Calculated properties

Q: What does r²SCAN give for L12 FePt3 (space group Pm-3m) (remark: not the ground state)?
A: The volume is 15 Å³ per atom.
In the lab, it shows a volume of 14.42 Å³/atom (diffraction).

Q: What does r²SCAN give for CrFeIr₂ (space group Pmm2)?
A: The volume is 12 Å³ per atom.

Q: What does TM give for Pb3SnSe2Te2 (space group Cm)?
A: The median energy of the optical transitions is 2.213 eV.

Task: estimate the BLYP result for CdPbZr₆ (space group P4/nmm) (superlattice with a 2 + 2 repeat) (remark: doubtful: it includes the strain energy of another functional's geometry).
Answer: formation energy 0.0 eV per atom

Q: What does DFT-LDA give for TaNb₂Si₂ (space group P4/mbm)?
A: The computed band gap is 0.0 eV.

Q: What does HSEsol give for A15 Mo₃Sn (space group Pm-3n)?
A: The density of states within about 0.4 eV of the Fermi level is 0.459 states/eV per atom.

Q: What does GGA-PBEsol give for Cu₃Ni₃Sn₂ (space group P-6m2) (superlattice with a 1 + 1 repeat) (remark: doubtful: two programs disagree under PBEsol)?
A: The extinction coefficient at 589 nm is 3.058.

Q: What does GLLB-SC give for ZnGePSb (space group Cc)?
A: The hole mass (harmonic mean over directions) is 0.116 m_e.

Task: estimate the HSE result for ordered CdSe₀.₂₅Te₀.₇₅ (space group R3m).
Answer: computed band gap 1.2 eV

Q: What does HSE give for ordered In₀.₅Ga₀.₅P (space group P3m1) (superlattice with a 1 + 1 repeat)?
A: The volume is 23 Å³ per atom.

Task: estimate the SevenNet-l3i5 (machine-learned potential) result for Ti2Mo2GeSi (space group P4mm).
Answer: formation energy -0.4 eV per atom

Q: What does GGA-PBEsol give for HfTiZnN (space group P2/c) (superlattice with a 2 + 2 repeat)?
A: The formation energy is -1.1 eV per atom.

Task: estimate the WC result for TiVB₂ (space group Amm2) (superlattice with a 1 + 1 repeat).
Answer: computed band gap 0.0 eV

Task: estimate the DFT-LDA result for LiPdAu (space group P-4m2) (superlattice with a 2 + 2 repeat).
Answer: density of states within about 0.4 eV of the Fermi level 0.420 states/eV per atom

Q: What does HSE give for SrAsH (space group R3m)?
A: The computed band gap is 1.3 eV.

Task: estimate the GGA-PBEsol result for Co2NiCuAl4 (space group Pmm2).
Answer: volume 12 Å³ per atom